Calculated properties

* ReNiGe (F-43m): PBEsol (remark: doubtful: differences from other cells or methods may come from unequal k-meshes, smearings or other settings; without LO-TO splitting) highest-frequency Γ mode without LO–TO splitting 241 cm⁻¹
* AlAsO₄ (I-4, no. 82): PBE cell volume per atom 17 Å3/atom; vs experiment: AlAsO4 (P3121): volume 13.61 Å³/atom (173 K, diffraction)
* Hg3S2Se (Cm): MACE-MPA-0 (machine-learned potential) heat of formation -0.2 eV atom⁻¹
* IrPt2PdSi4 (Pm), -1.5% uniaxial strain along [010], other dimensions held: PBEsol mean nearest-neighbour (NN) spacing 2.402 Å, shortest bond length from Pd to its first coordination sphere 2.395 Å, longest Pd–neighbour distance in the first coordination sphere 2.893 Å
* Cd₃Zn₃S₄Se₂ (P3m1, no. 156), (0001)-plane biaxial strain: -3%: PBE cell volume per atom 23 Å3/atom
* HfSn₃S₃Se₅ (Pm, no. 6), (001)-plane biaxial strain: -0.75%: r²SCAN0 (remark: doubtful: the step to a band edge, which was taken from another method's bands, may not hold here) calculated minimum direct band gap 1.637 eV
* Al3Ta3N8 (Pm): HSE06@PBE calculated minimum direct band gap 3.774 eV
* CdZn₂Te₃ (I-4m2, no. 119): LDA minimum optical phonon frequency ω_min at the Γ point (imaginary modes negative) 29.04 cm⁻¹
* RuNi (P4/mmm, no. 123), +3% uniaxial strain parallel to [100]: PBEsol (remark: without LO-TO splitting) highest-frequency Γ mode without LO–TO splitting 242 cm⁻¹
* ScAlB₂N₄ (P1, no. 1), ordered, space group P1, 67% unlike pairs: PBEsol directional harmonic mean hole mass ⟨1/m_h*⟩⁻¹ 1.222 m0
* Ir3CoAl6 (P3m1): PBEsol cell volume per atom 15 Å3/atom
* Al4P2AsSb (Cm), -1.5% uniaxial strain along [010]: GFN1-xTB (tight binding) cell volume per atom 22 Å3/atom
* Zn₂Ge₂C₃ (R3m, no. 160): PBE cell volume per atom 13 Å3/atom
* LiNbO3-type MgSiO₃: r²SCAN directional harmonic mean hole mass ⟨1/m_h*⟩⁻¹ 1.792 m0, G_VRH 155.8 GPa, polycrystalline Young's modulus (Hill) 385.2 GPa, C11 498.6 GPa, C12 164.8 GPa; vs experiment: MgSiO3 (Pnma): shear modulus 172.9 GPa (polycrystal, Brillouin scattering); MgSiO3 (phase not stated): Young's modulus 90 GPa (ceramic)
* Li₇Sn₂ (Cmmm, no. 65), under uniaxial strain of +1.5% in the [010] direction, other dimensions fixed: r²SCAN average DOS within approximately ±0.4 eV of the Fermi level 0.144 states/eV per atom
* InGaSe₂ (P-6m2, no. 187): PBE+D3(BJ) minimum optical phonon frequency ω_min at the Γ point (imaginary modes negative) 11.45 cm⁻¹
* L11 CoPt (R-3m, no. 166): PBEsol D_calc 16.16 g cm⁻³, mean nearest-neighbour (NN) spacing 2.621 Å, a 2.665 Å, cell parameter along the c axis 12.73 Å, average nearest-neighbor distance at the 12-coordinate Co site 2.643 Å; vs experiment: CoPt (P4/mmm): density 15.5 g/cm³
* TaMo (Pm-3m): revTPSS heat of formation -0.2 eV atom⁻¹
* GeSi₂N₄ (Pm, no. 6), under 5 GPa: PBEsol cell volume per atom 11 Å3/atom
* SiO₂ (I4₁/amd, no. 141): r²SCAN (remark: without LO-TO splitting) highest-frequency Γ mode without LO–TO splitting 942 cm⁻¹; vs experiment: SiO2 (rutile (stishovite), P42/mnm): highest zone-centre phonon 967 cm⁻¹ (Raman scattering)
* Cs2LiInCl6 (R-3m): PBE heat of formation -1.7 eV atom⁻¹
* Y₂Mn₂N₃Cl₃ (P-6m2, no. 187): PET-OMat-S (machine-learned potential) cell volume per atom 18 Å3/atom
* Ga₃AlO₆ (Cm, no. 8): PBEsol shortest bond length from O to its first coordination sphere 1.834 Å, longest O–neighbour distance in the first coordination sphere 2.068 Å
* CrNbN₂ (P-6m2, no. 187), antiferromagnetic order between adjacent (0001) planes: PBE (remark: doubtful: it includes the strain energy of another functional's geometry) energy relative to the FM-initialized state 7.80 meV per Cr atom